Computed values

hexagonal KAs4O6Br (P6/mmm), on the lattice of KAs4O6Cl by HSE06@PBE → computed smallest direct gap 4.292 eV
tetragonal LiBiO2 (P4mm) by vdW-DF2 → energy of formation -1.60 eV per atom
trigonal W2SSe3 (P3m1), -1% uniaxial strain along [1-100] by PBE+D3(BJ) → hole mass (harmonic mean over directions) 0.806 m_e, energy relative to the unstrained cell 1.299 meV/atom, uniaxial stress, positive in tension -2.109 GPa
monoclinic SiGe (P21/m), +2% biaxial strain in the (001) plane, other dimensions held by PBEsol → mean distance to the nearest neighbour 2.398 Å, shortest distance from Si to its first shell of neighbours 2.371 Å, longest distance from Si to its first shell of neighbours 2.440 Å
ZnBi (Pbca), +0.8% biaxial strain in the (001) plane by PBEsol → longest distance from Bi to its first shell of neighbours 3.018 Å, strain normal to the (001) plane -0.745 %
orthorhombic Ga3Al2Sb5 (Imm2) by r2SCAN → energy of formation -0.24 eV per atom
3C-SiC (F-43m) by LDA → computed smallest direct gap 4.575 eV [experiment: smallest direct gap = 6.0 eV (3C, 298 K)]
tetragonal CdZnTe2 (I-42d) by PBEsol → density 5.866 g/cm³, mean distance to the nearest neighbour 2.670 Å, lattice constant a 6.276 Å, lattice constant c 12.45 Å, shortest distance from Cd to another atom 2.797 Å
orthorhombic Ti4CN3 (Pmmm), at 12 GPa by PBE → density of states within about 0.4 eV of the Fermi level 0.345 states/eV per atom
rhombohedral In2GaAl2N5 (R3m), +2.4% biaxial strain in the (0001) plane by PET-OMAD-S+D3(BJ) (machine-learned potential) → energy relative to the unstrained cell 14.60 meV/atom, mean in-plane stress, positive in tension 7.587 GPa
tetragonal ThOS (P4/nmm) by PBEsol (remark: doubtful) → mean electronic relative permittivity 7.571, long-wavelength refractive index (mean over directions) 2.752
Cd3Zn2S3Se2 (R3m), -3% uniaxial strain along [1-100] by Stillinger-Weber (force field) → volume 23.6 Å³ per atom
tetragonal InCl (I4/mmm) by r2SCAN+rVV10 (remark: doubtful: the cell is unstable against strain in DFT) → elastic constant C11 19.46 GPa, elastic constant C12 16.78 GPa, elastic constant C13 6.34 GPa, elastic constant C33 9.99 GPa, elastic constant C44 -7.86 GPa
2H-CuAlO2 (P63/mmc), +2% biaxial strain in the (0001) plane by PBEsol → volume 10.3 Å³ per atom [experiment: unstrained CuAlO2 (P63/mmc): volume = 9.99 Å³/atom (diffraction)]
tetragonal Hf2CN (P4/mmm) by revTPSS → volume 11.9 Å³ per atom
Ni2Cu3 (C2/m) by LDA (remark: doubtful: the average over energy may be far from the value at the Fermi level itself, and can even change the other way) → density of states within about 0.2 eV of the Fermi level 0.744 states/eV per atom
monoclinic Cr3Se4 (C2/m) by PBEsol (remark: doubtful: it includes the strain energy of another functional's geometry) → energy of formation -0.42 eV per atom
orthorhombic Zr4CN3 (Cmmm), +1% uniaxial strain along [001] by PBEsol → density of states within about 0.2 eV of the Fermi level 0.292 states/eV per atom
fluorite-type SnO2 by PBE → density of states within about 0.2 eV of the Fermi level 0.032 states/eV per atom
monoclinic Mg2GeSiO6 (Cc), +4.5% shear strain between [100] and [010] by RPBE → mean electron mass 0.46 electron masses
tetragonal NaLiO (I4/mmm) by PBE → volume 15.6 Å³ per atom
cubic CaTaO3 (Pm-3m) by optB88-vdW → density of states within about 0.2 eV of the Fermi level 0.235 states/eV per atom, shear modulus (Hill average) 68.70 GPa, Young's modulus (Hill average) 184.5 GPa, elastic constant C11 411.6 GPa, elastic constant C12 87.46 GPa, elastic constant C44 35.32 GPa
orthorhombic TiNbO4 (Cmmm) by PBE → density 4.994 g/cm³, mean distance to the nearest neighbour 2.005 Å, lattice constant a 6.683 Å, lattice constant b 6.822 Å, lattice constant c 2.987 Å, mean distance from the Nb site to its 6 nearest neighbours 2.038 Å
rhombohedral CdSnO3 (R32), +2% biaxial strain in the (11-20) plane by MACE-MPA-0 (machine-learned potential) → volume 13.6 Å³ per atom